{"formula": "(0001)-oriented hexagonal tantalum disilicide surface", "case": "t_film = 13.2 Å", "xc": "r²SCAN+SOC", "theoretical energy gap [eV]": 0.0, "measured": "bulk TaSi2 (P6422): band gap = 0 eV (a metal, no gap)"}
{"formula": "BN", "sg": "P-6m2", "case": "sheet, 5 layers", "xc": "HSE06@PBE", "theoretical energy gap [eV]": 5.7, "measured": "BN (P-6m2): optical gap = 6.15 eV (nanostructure, 1 layer, 4 K, deep-UV reflectance contrast)"}
{"formula": "AuCuSb2", "sg": "P-3m1", "case": "(10-10) surface, 3.8 Å film", "xc": "GGA-PBE", "theoretical energy gap [eV]": 0.0}
{"formula": "Pb3CdS2Te2", "sg": "C2/m", "xc": "HSE06@PBE", "theoretical energy gap [eV]": 1.0}
{"formula": "BaSrTiSnO6", "sg": "Pmmm", "xc": "PBE+U", "theoretical energy gap [eV]": 2.5}
{"formula": "Cd5Hg3SSeTe6", "sg": "P1", "xc": "r²SCAN", "theoretical energy gap [eV]": 0.3}
{"formula": "(100)-oriented ordered Si0.5Ge0.5 surface", "sg": "Pnma", "case": "hydrogen-terminated film, 16.3 Å thick", "xc": "HSE", "theoretical energy gap [eV]": 1.2, "measured": "Si0.5Ge0.5 (alloy, amorphous): optical gap = 1.43 eV (film, hydrogenated a-Si,Ge:H, about 50 at.% Ge, magnetron sputtered, Tauc plot)"}
{"formula": "(001)-oriented monoclinic zinc tungstate surface", "case": "t_film = 5.0 Å", "xc": "HSE06@PBE", "theoretical energy gap [eV]": 5.7}
{"formula": "NbSe2Br2", "sg": "C2/m", "xc": "GW (G0W0 from PBEsol)", "theoretical energy gap [eV]": 1.2}
{"formula": "ordered InTe0.5Se0.5", "sg": "R3m", "case": "atomically thin sheet, 1-layer", "xc": "PBEsol+D3(BJ)", "theoretical energy gap [eV]": 1.1}
{"formula": "(110)-oriented zinc-blende indium nitride surface", "case": "t_film = 8.8 Å", "xc": "GGA-PBEsol", "theoretical energy gap [eV]": 0.5, "measured": "bulk InN (zincblende, F-43m): band gap = 0.61 eV (direct)"}
{"formula": "bismuth zinc cadmium sulfide Bi4ZnCdS8", "sg": "I-4", "xc": "GGA-PBE", "theoretical energy gap [eV]": 1.2}